Simulation summary

According to HSE06 fit to orders, Monte Carlo, Ruddlesden-Popper Sr3Fe2O6 (I4/mmm) (remark: classical, and 453 K with the quantum factor) has a Néel temperature T_N from a fit to HSE06 energies of magnetic orderings of 324 K. As measured, BiFeO3 (R3c) has a Néel temperature of 639.6 K (by neutron diffraction, on a single crystal). At the HSE06 fit to orders, Monte Carlo level, orthorhombic bismuth ferrite shows a Néel temperature T_N from a fit to HSE06 energies of magnetic orderings of 458 K. At the HSE06 fit to orders, Monte Carlo level, angelellite (Fe4O3(AsO4)2) (P-1) (remark: classical, and 99 K with the quantum factor) shows a Néel temperature T_N from a fit to HSE06 energies of magnetic orderings of 71 K. Experiment gives FeTi2O5 (Cmcm) a Néel temperature of 41.8 K (with Fe and Ti partly mixed on their sites, by muon-spin rotation, on single crystals). At the HSE06 fit to orders, Monte Carlo level, pseudobrookite-type iron dititanate (transition: Néel) shows a Néel temperature T_N from a fit to HSE06 energies of magnetic orderings of 17 K. In experiments on CoF3 (R-3c), the Néel temperature is 460 K. At the HSE06 fit to orders, Monte Carlo level, cobalt trifluoride (C2/c) (transition: Néel) shows a Néel temperature T_N from a fit to HSE06 energies of magnetic orderings of 324 K. According to HSE06 fit to orders, Monte Carlo, FeSbO4 (I41md) (transition: Néel) has a Néel temperature T_N from a fit to HSE06 energies of magnetic orderings of 174 K. At the HSE06 fit to orders, Monte Carlo level, AgFe2GaTe4 (I-42m) (remark: classical, and 310 K with the quantum factor) shows a Néel temperature T_N from a fit to HSE06 energies of magnetic orderings of 207 K. Experiment gives MoF3 (R-3c) a Néel temperature of 185 K (NMR). At the HSE06 fit to orders, Monte Carlo level, molybdenum trifluoride (R-3c) (transition: Néel) shows a Néel temperature T_N from a fit to HSE06 energies of magnetic orderings of 80 K. Experimentally, NiWO4 (P2/c) has a Néel temperature of 67 K (wolframite). At the HSE06 fit to orders, Monte Carlo level, nickel tungstate (P2/c) (transition: Néel) shows a Néel temperature T_N from a fit to HSE06 energies of magnetic orderings of 32 K. At the HSE06 fit to orders, Monte Carlo level, Mg2MnWO6 (R3) (transition: Néel) shows a Néel temperature T_N from a fit to HSE06 energies of magnetic orderings of 9 K. Measurements on TlFeO3 (Pnma) find a Néel temperature of 560 K (by magnetic measurements). According to HSE06 fit to orders, Monte Carlo, TlFeO3 (Pnma) (remark: classical, and 593 K with the quantum factor) has a Néel temperature T_N from a fit to HSE06 energies of magnetic orderings of 424 K.